First-principles data

Task: estimate the N12-SX result for a (110)-oriented surface of ordered ZnSe$_{0.5}$Te$_{0.5}$ in No. 122 (18.6 Å slab).
Answer: calculated smallest direct gap 2.492 eV
In the lab, bulk ZnSe0.5Te0.5 (alloy, F-43m) shows a band gap of 2.3 eV.

Q: What does HISS give for YCuS$_2$ in No. 19?
A: The calculated smallest direct gap is 2.523 eV.

Task: estimate the r²SCAN result for a (010)-oriented surface of KZrSe$_2$F in No. 11 (3.8 Å slab).
Answer: calculated smallest direct gap 2.332 eV

Task: estimate the HSE result for the (100) surface of SrZnSb2 in I4/mmm (8.7 Å film).
Answer: calculated smallest direct gap 0.228 eV

Q: What does optB88-vdW give for a two-dimensional crystal of Hf$_2$PtSe$_4$Te$_2$ in No. 8 (number of layers: 1)?
A: The calculated smallest direct gap is 0.354 eV.

Q: What does HISS give for LaTaN$_2$O in No. 26?
A: The calculated smallest direct gap is 3.034 eV and the hole mass (harmonic mean over directions) is 1.286 m_e.
In experiments on LaTaN2O (alloy, Imma), the band gap is 2.0 eV (optical measurement).

Task: estimate the HSE06+D3 result for a sheet of Hf2ZrS4Se2 in Cm (2 layers).
Answer: calculated smallest direct gap 1.658 eV and hole mass (harmonic mean over directions) 0.238 m_e

Task: estimate the r²SCAN result for a (11$\bar{2}$0)-oriented surface of GaAl$_2$N$_2$P in No. 156 (8.3 Å slab).
Answer: calculated smallest direct gap 0.861 eV